Crystal; Space group; Case; Functional; Remark; Result; measured
LaPdPb2; Cmcm, #63; -; PBEsol; -; density of states within about 0.2 eV of the Fermi level 0.454 states/eV per atom; -
TiZrCN; R3m, #160; -1.6% uniaxial strain along [1-100]; r2SCAN; -; volume 11.1 Å³/atom; -
Pd3Pb4; R-3m; -; HSE06; doubtful: it includes the strain energy of another functional's geometry; formation energy -0.34 eV/atom; -
ZrVSi2O7; C2; spins ferromagnetic; PBEsol; -; formation energy -2.81 eV/atom; -
CrB-type VB; Cmcm; -; LDA; -; theoretical band gap 0.00 eV; band gap 0 eV (metallic, no gap)
Rh4Co6NiRu; P-1, #2; -; r2SCAN; doubtful; formation energy 0.05 eV/atom; -
Nb3Zr2W3; Immm; -; r2SCAN; -; "lattice constant a 3.284 Å; lattice constant b 4.754 Å; lattice constant c 18.57 Å; density 11.60 g/cm³; mean distance to the nearest neighbour 2.754 Å; shortest distance from W to its first shell of neighbours 2.727 Å"; -
MgV5O12; C2, #5; -; PBEsol; -; net magnetic moment 0.17 μB/atom; -
NaAs4N3O6; P6/mmm, #191; -; HSE06+BSE; -; "binding energy of the lowest direct exciton 1.252 eV; reflectance at 589 nm 11.46 %; refractive index at 589 nm 2.023"; -
anti-CdI2-type Ta2C; -; -; HSEsol; -; volume 13.5 Å³/atom; volume 13.77 Å³/atom (293 K, diffraction)
beta-InSe; -; -2% uniaxial strain along [0001]; r2SCAN+D3(BJ); -; mean transverse strain 0.288 %; -
InCrBF6; P1, #1; spins parallel; revPBE0; -; largest spin moment on one atom 3.682 μB; -
LaCuS2; P6_3/mmc, #194; -; r2SCAN; -; "onset of strong absorption (10 per μm) 2.881 eV; reflectance at 589 nm 18.81 %; refractive index at 589 nm 2.532; extinction coefficient at 589 nm 0.000; refractive index at 193 nm 2.038; extinction coefficient at 193 nm 1.577"; -
Nb5Ge3; I4/mcm; at 5 GPa; HSE06; -; theoretical band gap 0.00 eV; Nb5Ge3 (I4/mcm) at ambient pressure: band gap 0 eV (a metal, no gap)
InGa5B2As8; R3m, #160; -; PBEsol; -; volume 21.0 Å³/atom; -
C17H22B10; P-1; -; optPBE-vdW; -; volume 9.3 Å³/atom; volume 9.63 Å³/atom (293 K, diffraction)
Ti2N2BrI; Pmm2, #25; -; rev-vdW-DF2; -; bulk modulus 45 GPa; -
NaInMoF6; P312, #149; -; PBEsol; without LO-TO splitting; highest zone-center phonon frequency 554 cm-1; -
Cu2SbSn; Cmmm, #65; -; LDA (VWN); -; "density of states within about 0.2 eV of the Fermi level 0.391 states/eV per atom; mean Fermi velocity 10.19 10⁵ m/s"; -
Zr2Si; I4/mmm, #139; -; HSE06; doubtful: it includes the strain energy of another functional's geometry; formation energy -0.75 eV/atom; Zr2Si (tetragonal, I4/mcm): formation enthalpy -208.5 kJ/mol
InGaSe2; P3m1; -; r2SCAN+D3(BJ); -; "elastic constant C13 10.91 GPa; elastic constant C33 31.89 GPa; elastic constant C44 9.08 GPa; Poisson's ratio (Hill average) 0.256"; -
Sr4Al5Zn; Amm2, #38; -; r2SCAN; -; density of states within about 0.2 eV of the Fermi level 0.659 states/eV per atom; -
C20H20F6O4PS12; P-1, #2; at 6 GPa; HSE06+D3(BJ); -; volume 9.4 Å³/atom; C20H20F6O4PS12 (P-1) at ambient pressure: volume 12.20 Å³/atom (293 K, diffraction)
CoPt2Ni8; C2/m; +1% biaxial strain in the (010) plane; PBEsol; -; theoretical band gap 0.00 eV; -